SrPdIn in P-6m2
functional: BLYP
computed energy gap: 0.00 eV

Hf2V2C3 in I4/mmm
functional: SevenNet-0 (machine-learned potential)
bulk modulus B0: 199 GPa

Zr3Ga in P63/mmc
functional: r2SCAN
formation energy from the elements: -0.34 eV/atom

ErMnNi4 in F-43m
functional: r2SCAN
formation energy from the elements: -0.41 eV/atom

Th4N4ClF3 in Cm
functional: r2SCAN+SOC
remark: doubtful: it includes the strain energy of another functional's geometry
formation energy from the elements: -2.89 eV/atom

BaRuAs in P4/nmm, biaxially strained by -1% in the (001) plane
functional: PET-OMat-S (machine-learned potential)
E(ε) − E(0): 1.979 meV per atom
half-trace of the in-plane stress tensor (compression negative): -1.054 GPa

ScTiNO2 in I212121
functional: r2SCAN
directionally averaged hole effective mass (harmonic mean): 0.865 mₑ

YCd2SbO6 in R3, shear strain of +1.5% between the [0001] and [11-20] directions
functional: PBEsol
E(ε) − E(0): 0.649 meV per atom
shearing stress (τ): 1.061 GPa

SnGeO4 in I-4m2, at 5 GPa
functional: PET-OMAD-S (machine-learned potential)
κl,avg (300 K): 11.13 W/(m K)
in-plane (⊥ c) lattice thermal conductivity at 300 K: 11.76 W/(m K)
c-axis lattice thermal conductivity at 300 K: 9.881 W/(m K)
average lattice thermal conductivity of the isotopically pure crystal at 300 K: 11.26 W/(m K)

TaWAs2 in Imm2
functional: LDA
near-Fermi-level density of states (DOS, window half-width ≈ 0.2 eV): 0.359 states/eV per atom
average vF: 5.005 10⁵ m/s
GH: 110.4 GPa
VRH-averaged elastic modulus E: 283.1 GPa
Poisson's ratio (Voigt–Reuss–Hill average): 0.282
isotropic aggregate VP: 5.241 km s⁻¹

Hf3Al2B4 in R32
functional: r2SCAN
average volume per atom: 12.4 Å^3/atom

KRb2Cu3P2 in R-3m
functional: r2SCAN+rVV10
computed energy gap: 1.57 eV

CaGeF6 in Fm-3m
functional: HSE06
computed direct band gap: 8.821 eV

Mg2PH in R-3m
functional: PET-OMat-S (machine-learned potential)
remark: doubtful: it relaxed to a cell whose proportions differ from the given one's by over 8%
C11: 109.4 GPa
C12: 61.81 GPa
C13: 35.46 GPa
C33: 34.89 GPa
C44: 45.40 GPa

CsGeSb in P3m1
functional: PET-MAD-S 1.6+D3(BJ) (machine-learned potential)
formation energy from the elements: -0.36 eV/atom

B2CTe in I-42d
functional: r2SCAN
theoretical density: 5.804 g cm⁻³
average nearest-neighbor distance: 1.855 angstrom
unit-cell edge length a: 4.586 angstrom
unit-cell edge length c: 8.773 angstrom
mean bond length between the Te site and its 4 nearest neighbours: 2.295 angstrom

EuSrSb2As2 in Pm
functional: HSE06
remark: doubtful
DOS spin polarization near EF: 5.23 %

FeHfSb2 in P-3m1
functional: LAK
near-Fermi-level density of states (DOS, window half-width ≈ 0.4 eV): 0.448 states/eV per atom

CaPbGa2O5 in Cm
functional: MACE-MPA-0+D3(BJ) (machine-learned potential)
bulk modulus B0: 118 GPa

Rb2NaIrO6 in Fm-3m
functional: PBEsol
bulk modulus B0: 46 GPa

hexagonal NbSi2
functional: MS-PBEl
average volume per atom: 14.5 Å^3/atom
lab value: volume = 14.60 Å³/atom (diffraction)

SrNiF6 in R-3, on the lattice of CaNiF6
functional: HSE06
computed energy gap: 4.37 eV

ordered Al0.5Ga1.5SSe2 in Cm
functional: r2SCAN
mean high-frequency relative permittivity: 4.933
long-wavelength index of refraction (isotropic average): 2.221

HgZnSSe in R3m, -1% biaxial strain in the (0001) plane
functional: optPBE-vdW
computed energy gap: 0.00 eV